Computed values

MACE-MPA-0 (machine-learned potential) predicts that half-Heusler TiCoSb (under 6 GPa) has a volume per atom of 16.4 Å³/atom.
PBE+D3(BJ) gives TiZrS4 (P-3m1) (remark: doubtful: the gap is so narrow that the bands may be crossed or inverted) a calculated energy gap of 0.03 eV.
DFT (PBE) gives W2Mo8Ru4Co (No. 136) a highest spin moment of any atom of 0.000 Bohr magnetons.
mBJ predicts that LiFeF3 (No. 36) (under biaxial strain of +2.4% in the (001) plane) has a highest spin moment of any atom of 3.762 Bohr magnetons.
PBE+D3(BJ) predicts that Ta2WMoSe8 (No. 156) (uniaxial strain ∥ [11-20]: +1.5%, transverse dimensions constant) has an average nearest-neighbor distance ⟨d_NN⟩ of 2.561 Å, a distance from molybdenum to the closest atom in its first coordination shell of 2.539 Å and a maximum first-shell bond length around molybdenum of 2.551 Å.
DFT (PBEsol) gives zinc-blende InP (F-43m) a volume per atom of 25.3 Å³/atom. In experiments on it, the volume is 25.03 Å³/atom (diffraction).
DFT (PBE) predicts that Fe4CdB4Pb (No. 65) has a magnetization M of 0.45 Bohr magnetons per atom.
DFT (PBE) predicts that K3NaLi4S4 (P-43m) has an average electron effective mass of 0.36 mₑ.
EAM (force field) gives AgNiCu2 (No. 166) a lowest zone-centre optic mode frequency (negative when imaginary) of 52.40 cm⁻¹.
MACE-MPA-0 (machine-learned potential) gives quartz (SiO2) (No. 154) (under biaxial strain of -3% in the (0001) plane) a ΔE vs. the undeformed cell of 6.741 meV per atom and a mean in-plane stress (negative in compression) of -2.798 GPa.
DFT (PBE) gives Sn2Si4CGe5 (No. 156) a volume per atom of 22.6 Å³/atom.
r2SCAN meta-GGA gives a free-standing 2D crystal of HfTiSe4 an average two-dimensional elastic modulus E_2D of 70.42 N/m.
HSE06@PBE predicts that HfPtS2Se2 (No. 6) has a calculated energy gap of 0.86 eV.
DFT (PBE) predicts that Sr2ZrTiO6 (No. 38) (remark: doubtful) has an average electron effective mass of 0.79 mₑ.
HSE06@PBE predicts that 8H-SiC (under uniaxial strain of +1.6% in the [1-100] direction) has a calculated energy gap of 2.59 eV. In the lab, unstrained SiC (8H, P63mc) shows a band gap of 2.86 eV (indirect, exciton gap).
PET-OMat-S (machine-learned potential) predicts that NiCuIn2 (No. 12) has a lowest zone-centre optic mode frequency (negative when imaginary) of 33.77 cm⁻¹.
rev-vdW-DF2 predicts that PbAs2CSe5 (P3m1) has a formation energy of 0.34 eV per atom.
DFT (PBEsol) gives Ba2SiMnS6 (No. 164) a D_calc of 4.268 g/cc, an average nearest-neighbor distance ⟨d_NN⟩ of 2.502 Å, a lattice constant a of 6.604 Å, a c of 5.666 Å and an average Mn-site bond length (6 nearest neighbors) of 2.333 Å.
DFT-LDA gives CoNiSi4 (No. 12) (under biaxial strain of -0.8% in the (001) plane) a D(E) averaged from about 0.4 eV below to about 0.4 eV above E_F of 0.185 states/eV per atom.
PET-OMat-S (machine-learned potential) gives Pd5NiTe6 (No. 164) an incompressibility of 90 GPa.
r2SCAN meta-GGA gives rocksalt TiS (remark: doubtful: it includes the strain energy of another functional's geometry) an energy relative to the R-3m phase of 138.3 meV per atom.
r2SCAN meta-GGA gives Ag3PS4 (No. 31) (under biaxial strain of +2.4% in the (001) plane) an average electron effective mass of 0.25 mₑ.
DFT (PBE) predicts that RbTeSeO6 (No. 74) (at the lattice parameters of CsTeSeO6) has a D(E) averaged from about 0.4 eV below to about 0.4 eV above E_F of 0.095 states/eV per atom.
DFT (PBE) gives Y2VN2O2 (No. 187) (under 2.5 GPa) a lattice constant a of 3.313 Å, a c of 9.516 Å, a D_calc of 5.302 g/cc and an average nearest-neighbor distance ⟨d_NN⟩ of 2.120 Å.
DFT (PBEsol) predicts that a free-standing 2D crystal of TaWS3Se (uniaxial strain of +2% in the sheet plane, transverse to the shortest primitive vector, no Poisson relaxation) (remark: doubtful) has a work function φ of 5.69 eV.
DFT (PBEsol) predicts that HfZr3O8 (No. 12) (under uniaxial strain of -4.5% in the [010] direction) has a volume per atom of 12.4 Å³/atom.
r2SCAN meta-GGA predicts that WMoO4 (Cm) (at 1.5 GPa) has a harmonic mean of the directional hole effective masses of 0.461 mₑ.
DFT (PBEsol) gives GeZrO3 (Pnma) a D_calc of 5.653 g/cc, an average nearest-neighbor distance ⟨d_NN⟩ of 2.085 Å, a lattice constant a of 5.812 Å, a b lattice parameter of 7.894 Å, a c of 5.426 Å and an average Ge-site bond length (3 nearest neighbors) of 2.085 Å.
DFT (PBE) predicts that CaCdO2 (No. 123) (under biaxial strain of +2.4% in the (001) plane) has a volume per atom of 14.3 Å³/atom.
WC predicts that ScAl3N4 (No. 156) has a harmonic mean of the directional hole effective masses of 1.323 mₑ.
r2SCAN meta-GGA gives B2Al4N3Sb3 (No. 156) (remark: doubtful: it includes the strain energy of another functional's geometry) a formation energy of -0.05 eV per atom.
SevenNet-l3i5 (machine-learned potential) predicts that V2O5 (I4/mmm) (at 5 GPa) has a volume per atom of 15.5 Å³/atom. In the lab, V2O5 (Pmmn) at ambient pressure shows a volume of 12.65 Å³/atom (diffraction).